{"compound": "Ca2Rh3Li", "space_group": "R-3m", "method": "hybrid DFT (HSE06)", "cell volume per atom [Å³ per atom]": 18.0}
{"compound": "SiO2", "space_group": "No. 9", "system": "+0.8% biaxial strain in the (010) plane", "experiment": "unstrained SiO2 (Cc): volume = 14.65 Å³/atom (diffraction)", "method": "DFT (r2SCAN)", "cell volume per atom [Å³ per atom]": 15.3}
{"compound": "CdInGaSe2Te2", "space_group": "No. 5", "system": "at 1 GPa", "method": "DFT (PBEsol)", "cell volume per atom [Å³ per atom]": 29.3}
{"compound": "CIN", "space_group": "No. 160", "system": "at 3 GPa", "method": "PET-MAD-S 1.6+D3(BJ) (machine-learned potential)", "cell volume per atom [Å³ per atom]": 21.0}
{"compound": "InAl3P2As2", "space_group": "No. 160", "method": "SevenNet-0 (machine-learned potential)", "cell volume per atom [Å³ per atom]": 23.4}
{"compound": "Ag2ZnSiS4", "space_group": "No. 82", "method": "r²SCAN+D3(BJ)-ATM", "cell volume per atom [Å³ per atom]": 20.5}
{"compound": "CsOsF6", "space_group": "R-3", "system": "-3% uniaxial strain along [1-100]", "method": "PET-OMat-S (machine-learned potential)", "cell volume per atom [Å³ per atom]": 19.3}
{"compound": "Li3Tl", "space_group": "No. 225", "system": "+1% biaxial strain in the (111) plane", "experiment": "unstrained Li3Tl (Fm-3m): volume = 18.55 Å³/atom (diffraction)", "method": "HISS", "cell volume per atom [Å³ per atom]": 18.9}